Computed values

Crystal	Space group	System	Functional	Computed lowest direct band-gap energy E_dir [eV]	expt.
WS2	P63/mmc	sheet, 2 layers	HSE06 hybrid DFT	2.409	WS2 (P63/mmc): smallest direct gap 1.97 eV (roughly, as the A exciton's energy, at an unstated temperature, by spectroscopic ellipsometry, on exfoliated multilayer flakes)
Sn3S2Se4	R3	freestanding sheet, 2-layer-thick film	PBE+D3(BJ)	0.987	-
hexagonal lanthana	-	(001)-oriented surface, 12.1 Å thick film	HSE06 hybrid DFT	5.565	La2O3 (C-form, Ia-3): optical gap 5.6 eV (film, onset of strong absorption, UV absorption edge)
LiCaP	P-62m	(10-10)-oriented surface, 12.0 Å thick film	DFT (PBEsol)	0.983	-
In2GaAs3	I-4m2	(100)-oriented surface, 4.2 Å thick film	DFT-LDA	1.047	-
Ga3PAs2	Imm2	(100)-oriented surface, 4.0 Å thick film	PBE0@PBE	3.260	-
alpha-Ga2O3	R-3c	(0001) surface, 4.5 Å film	GLLB-SC	4.939	bulk Ga2O3 (α (corundum), R-3c): smallest direct gap 5.3 eV
SnGeBi4S8	C2/m	-	HSE06 hybrid DFT	1.092	-